Calculated properties

trigonal Ti4S4TeSe3 (P3m1)
functional: RPBE
computed energy gap: 0.00 eV

TiS (P-6m2), (11-20) surface, 8.0 Å film
functional: DFT-LDA
specific surface energy: 2.14 J m⁻²

monoclinic Bi4SeTe5 (Pm)
functional: PBE+D3(BJ)
length of lattice vector a: 7.515 Å
lattice constant b: 4.339 Å
length of lattice vector c: 10.29 Å
crystallographic density Dx: 7.916 g/cm^3
average nearest-neighbour interatomic distance: 3.036 Å
lattice angle β of the conventional cell: 104.0 deg

(110)-oriented cubic TaNb surface (Pm-3m), 7.0 Å slab
functional: DFT (PBEsol)
specific surface energy: 2.45 J m⁻²

monoclinic SiGe2N4 (P2_1/m)
functional: PBE+D3
remark: doubtful: it includes the strain energy of another functional's geometry
formation energy: -0.41 eV per atom

GaAl4PAs4 (R3m), Ge substituting for As (site 2 of 4), 1 in 16
functional: r2SCAN meta-GGA
remark: doubtful: the moment doesn't fit the electron count, so bands are partly filled on this k-mesh
net magnetic moment of the simulation cell (spin only): 0.556 Bohr magnetons
largest on-site spin moment: 0.082 Bohr magnetons

wurtzite CuCl (P6_3mc)
functional: PBE+D3(BJ)
computed Eg^dir: 0.556 eV
lab value: CuCl (F-43m): band gap 3.4 eV (4 K)

(100)-oriented monoclinic CsAg3S2 surface (C2/m), 21.9 Å slab
functional: MACE-MPA-0 (machine-learned potential)
specific surface energy: 0.37 J m⁻²

(110)-oriented orthorhombic Ni2CuAl surface (Pmm2), 8.3 Å slab
functional: DFT (PBE)
remark: doubtful: it includes the strain energy of another functional's geometry
specific surface energy: 1.35 J m⁻²

1T-PtSe2 (P-3m1), sheet, 1 layer
functional: DFT-LDA
EA: 4.61 eV

Sb8Se6TeS5, sheet
functional: DFT (PBE)
remark: doubtful: it includes the strain energy of another functional's geometry
ΔE_mix vs. isostructural 2D Sb4Se3Te3 and 2D Sb4Se3S3: 6.072 meV atom⁻¹

HfWC (P3m1), (11-20) surface, 7.7 Å film
functional: DFT (PBEsol)
specific surface energy: 3.23 J m⁻²

GaAlSbAs (Cm)
functional: r2SCAN+D3(BJ)
computed energy gap: 0.68 eV

tetragonal SiC3 (P-4m2)
functional: DFT (PBEsol)
computed energy gap: 1.14 eV

trigonal Ga2NP (P3m1), point defect S_P, 1 in every 9 substituted
functional: DFT-LDA
remark: doubtful: it includes the strain energy of another functional's geometry
substitution energy: -0.90 eV

rhombohedral Cu3HgC (R-3m), point defect Au_Hg, 1 in every 7 substituted
functional: PET-OMAD-S (machine-learned potential)
substitution energy: -0.19 eV